First-principles data

| Compound | Symmetry | Method | Volume [Å³/atom] | measured |
|---|---|---|---|---|
| Al2As3GaInSb | Cm, monoclinic | DFT-PBEsol | 25.5 | - |
| C3N3Nb3Ta2W | P31m, trigonal | rev-vdW-DF2 | 10.7 | - |
| Ge2NbO8Sc | I-4, tetragonal | DFT-PBEsol | 10.0 | - |
| S3SeTaW | C2/m, monoclinic | r2SCAN+rVV10 | 19.5 | - |
| scandium indium aluminum nitride ScInAlN3 | P3m1, trigonal | DFT-r2SCAN | 10.8 | - |
| tetragonal sodium tantalate | P4/mbm, tetragonal | DFT (LDA) | 11.5 | NaTaO3 (Pnma): volume = 11.74 Å³/atom (diffraction) |
| hafnium titanium sulfide HfTiS4 | P21212, orthorhombic | WC | 19.8 | - |
| hafnium niobium zirconium nitride Hf2NbZr2N5 | C2/m, monoclinic | SevenNet-0 (machine-learned potential) | 11.8 | - |
| OSZn2 | Cm, monoclinic | PET-OMat-S+D3(BJ) (machine-learned potential) | 15.4 | - |
| CoNiSi2 | Pmc21 | SevenNet-0 (machine-learned potential) | 12.0 | - |
| BST50 | Fm-3m, cubic | MACE-MPA-0 (machine-learned potential) | 12.7 | - |
| Ti-Co-Cu compound Ti2CoCu | P21/m, monoclinic | EAM (force field) | 14.5 | - |
| rock salt tin selenide | Fm-3m, cubic | DFT-PBE | 27.7 | volume = 27.27 Å³/atom (diffraction) |
| calcium copper phosphide CaCuP | P63/mmc, hexagonal | PET-MAD-S 1.6 (machine-learned potential) | 18.3 | - |
| antifluorite lithium sulfide | Fm-3m, cubic | DFT-r2SCAN | 15.3 | volume = 15.62 Å³/atom (diffraction) |
| Cd3Se2Te2Zn | Cm, monoclinic | PET-OMat-S (machine-learned potential) | 31.2 | - |
| NiAs-type nickel(II) sulfide | - | vdW-DF-C09 | 13.0 | volume = 13.60 Å³/atom (diffraction) |
| AlAs4BGa2 | Pm, monoclinic | PET-MAD-S 1.6 (machine-learned potential) | 20.3 | - |
| fcc nickel | - | MACE-MPA-0 (machine-learned potential) | 10.9 | volume = 10.94 Å³/atom (diffraction) |
| Mo4S5Te2Se | Pm | DFT (LDA) | 19.2 | - |
| Li2In2TaNb3N8 | C222 | DFT-PBE | 11.1 | - |
| boron phosphide | P63/mmc, hexagonal | rev-vdW-DF2 | 16.0 | BP (F-43m): volume = 11.68 Å³/atom (diffraction) |
| YScSi2O7 | C2 | MACE-MPA-0 (machine-learned potential) | 12.5 | - |
| SeS3 | Im-3m | DFT (LDA) | 17.4 | - |
| BrCu3I2 | Imm2, orthorhombic | PET-OMAD-S (machine-learned potential) | 24.8 | - |
| tritin tetroxide | P42/mbc, tetragonal | MACE-MPA-0 (machine-learned potential) | 17.3 | - |
| aluminum indium selenide AlInSe2 | P1, triclinic | r2SCAN+D4 | 26.9 | - |
| InSbSeTe2 | R3m | PET-OMAD-S+D3(BJ) (machine-learned potential) | 27.1 | - |
| zirconium hafnium oxide ZrHfO4 | I41/a, tetragonal | PET-OMAD-S (machine-learned potential) | 11.0 | - |
| sodium stannate | C2/c, monoclinic | MACE-MPA-0 (machine-learned potential) | 12.6 | - |
| KF | Fm-3m | DFT-r2SCAN | 18.8 | volume = 19.11 Å³/atom (diffraction) |
| W-Mo compound W6Mo | P-1, triclinic | EAM (force field) | 15.9 | - |